Computed values

GeO$_6$SiSn in P1; r²SCAN; a-axis length 4.880 angstrom; unit-cell parameter b 5.184 angstrom; cell length c 5.748 angstrom; crystal density 4.054 g cm⁻³; avg. NN distance r$_{NN}$ 1.695 angstrom; minimum distance from Ge to its nearest neighbors 1.731 angstrom
CuGaS$_2$ in P3m1, -1% biaxial strain in the (0001) plane; PBEsol; a-axis length 3.689 angstrom; cell length c 6.169 angstrom; crystal density 4.508 g cm⁻³; longest center-to-vertex distance in the S coordination polyhedron 2.372 angstrom; vs experimental value: unstrained CuGaS2 (chalcopyrite, I-42d): density = 4.38 g/cm³ (298 K)
NbS$_2$Se$_2$W, ultrathin sheet; PBEsol; a-axis length 3.295 angstrom; unit-cell parameter b 5.717 angstrom; avg. NN distance r$_{NN}$ 2.452 angstrom; out-of-plane distance between the outermost atoms 3.249 angstrom; minimum distance from W to its nearest neighbors 2.396 angstrom; longest center-to-vertex distance in the W coordination polyhedron 2.541 angstrom
GeHgIr$_4$Mn$_2$ in R$\bar{3}$m; PBE; a-axis length 4.378 angstrom; cell length c 21.65 angstrom; crystal density 15.97 g cm⁻³; avg. NN distance r$_{NN}$ 2.584 angstrom; minimum distance from Mn to its nearest neighbors 2.599 angstrom; longest center-to-vertex distance in the Mn coordination polyhedron 3.145 angstrom
CoCu in C2/m, -1.6% uniaxial strain along [100]; PBE; a-axis length 8.942 angstrom; unit-cell parameter b 2.541 angstrom; cell length c 4.389 angstrom; crystal density 8.886 g cm⁻³; avg. NN distance r$_{NN}$ 2.429 angstrom; minimum distance from Cu to its nearest neighbors 2.449 angstrom
GeNi$_2$Si in P2$_1$/m; PBEsol; a-axis length 5.238 angstrom; unit-cell parameter b 3.372 angstrom; cell length c 11.28 angstrom; crystal density 7.274 g cm⁻³; avg. NN distance r$_{NN}$ 2.292 angstrom; conventional unit-cell parameter β 90.08 deg
Al$_7$N$_8$Sc in Cm; PBEsol; a-axis length 9.991 angstrom; unit-cell parameter b 6.346 angstrom; cell length c 5.490 angstrom; crystal density 3.300 g cm⁻³; avg. NN distance r$_{NN}$ 1.898 angstrom; conventional unit-cell parameter β 90.06 deg
CsK2MnF6 in I4/mmm; PBE+U; a-axis length 6.577 angstrom; cell length c 9.773 angstrom
GaO$_4$V$_2$ in Fd$\bar{3}$m; LDA; a-axis length 8.152 angstrom; crystal density 5.777 g cm⁻³; avg. NN distance r$_{NN}$ 1.869 angstrom; minimum distance from O to its nearest neighbors 1.813 angstrom; longest center-to-vertex distance in the O coordination polyhedron 2.011 angstrom
PbCl2-type CaF$_2$, -1% uniaxial strain along [010]; r²SCAN; a-axis length 5.951 angstrom; unit-cell parameter b 3.528 angstrom; cell length c 7.015 angstrom; crystal density 3.521 g cm⁻³; avg. NN distance r$_{NN}$ 2.319 angstrom; minimum distance from Ca to its nearest neighbors 2.286 angstrom; vs experimental value: CaF2 (Pnma): a = 6.018, b = 3.614, c = 7.023 Å (single crystal, single-crystal X-ray diffraction, on the paper's own axes); unstrained CaF2 (CaF2 type, Fm-3m): density = 3.18 g/cm³
SnGe3Te4 in C2/m, -0.8% uniaxial strain along [001]; PBEsol; a-axis length 14.08 angstrom; unit-cell parameter b 4.239 angstrom; cell length c 7.292 angstrom; crystal density 6.561 g cm⁻³; avg. NN distance r$_{NN}$ 2.949 angstrom; minimum distance from Ge to its nearest neighbors 2.923 angstrom
Pb$_2$SeTe in R$\bar{3}$m; PBE; a-axis length 4.510 angstrom; cell length c 22.10 angstrom; crystal density 7.947 g cm⁻³; avg. NN distance r$_{NN}$ 3.157 angstrom; minimum distance from Se to its nearest neighbors 3.123 angstrom; longest center-to-vertex distance in the Se coordination polyhedron 3.123 angstrom